Simulation summary

Q: What does HSE06 give for Ge₃Te₄ [C2/m, monoclinic]?
A: The theoretical bandgap energy is 0.00 eV.

Task: estimate the r2SCAN+rVV10 result for ordered Mg₀.₇₅Cd₀.₂₅Se [P4̄3m, cubic].
Answer: theoretical bandgap energy 2.60 eV

Q: What does DD-RSH-CAM with spin-orbit coupling give for Bi₂O₄Zn [C2/m, monoclinic]?
A: The theoretical bandgap energy is 3.68 eV.

Task: estimate the HSE06 result for O₉Sr₄Ta₂ [P3̄c1, trigonal].
Answer: theoretical bandgap energy 5.79 eV
In experiments on O9Sr4Ta2 (cubic), the band gap is 4.81 eV (powder).

Task: estimate the HSE06+D3 result for O₈Se₂VY [Aem2, orthorhombic].
Answer: theoretical bandgap energy 2.71 eV
Experimentally, it has a band gap of 2.7 eV (powder, UV-vis diffuse reflectance).

Q: What does HSEsol give for SnTe₄Zr [Cmc2₁, orthorhombic]?
A: The theoretical bandgap energy is 0.57 eV.

Task: estimate the r²SCAN result for Ho3VO6 [R-3] (remark: 4f levels left out).
Answer: theoretical bandgap energy 0.82 eV

Task: estimate the HSE06 result for Ag2MnSiSe4 [Pmn21].
Answer: theoretical bandgap energy 1.98 eV

Task: estimate the an optimally tuned hybrid with spin-orbit coupling result for AlIn₂P₃ [Cc, monoclinic].
Answer: theoretical bandgap energy 2.31 eV

Q: What does HSE06 give for BeCdS₂ [I4̄2d, tetragonal]?
A: The theoretical bandgap energy is 3.53 eV.

Q: What does an optimally tuned hybrid give for T2-Al₂C₂Mg?
A: The theoretical bandgap energy is 2.63 eV.

Q: What does HSE06 give for Cd₃O₈P₂ [P2₁/c, monoclinic]?
A: The theoretical bandgap energy is 4.29 eV.

Q: What does HSE06 give for Be2Sn2AsP3 [C2]?
A: The theoretical bandgap energy is 1.45 eV.

Q: What does r²SCAN give for PtZr [Pm3̄m, cubic]?
A: The theoretical bandgap energy is 0.00 eV.
When PtZr (Cmcm) is measured, the band gap is 0 eV (a metal, no gap).

Task: estimate the HSE06 result for FeB2 [Pnma].
Answer: theoretical bandgap energy 1.18 eV

Q: What does HSE06 give for Li₂S₃Sn [Cc, monoclinic]?
A: The theoretical bandgap energy is 2.91 eV.
Experimentally, Li2S3Sn (monoclinic, C2/c) has a band gap of 2.38 eV.

Task: estimate the r2SCAN0 result for MoO₄Sc [P2/c, monoclinic].
Answer: theoretical bandgap energy 2.79 eV

Q: What does HSE06 give for AuF₆Sb [R3̄, rhombohedral]?
A: The theoretical bandgap energy is 2.42 eV.

Q: What does DD-r2SCANH with spin-orbit coupling give for AgZn2InTe4 [I-42m]?
A: The theoretical bandgap energy is 1.37 eV.

Q: What does r2SCAN+rVV10 give for ordered Mg₀.₇₅Hg₀.₂₅Se [P4̄3m, cubic]?
A: The theoretical bandgap energy is 1.84 eV.

Q: What does r²SCAN give for MoNb₈Ti₂ [C2/m, monoclinic]?
A: The theoretical bandgap energy is 0.00 eV.

Task: estimate the an optimally tuned hybrid with spin-orbit coupling result for Ge₂O₇Sr₂Zn melilite.
Answer: theoretical bandgap energy 6.31 eV
Experimentally, Ge2O7Sr2Zn (P-421m) has a band gap of 4.31 eV (powder, 295 K, diffuse reflectance).

Q: What does DD-RSH-CAM with spin-orbit coupling give for ordered CdTe₀.₂₅S₀.₇₅ [I4̄2m, tetragonal]?
A: The theoretical bandgap energy is 2.15 eV.

Task: estimate the r²SCAN result for CoIn₆O₁₂ [R3̄, rhombohedral].
Answer: theoretical bandgap energy 0.11 eV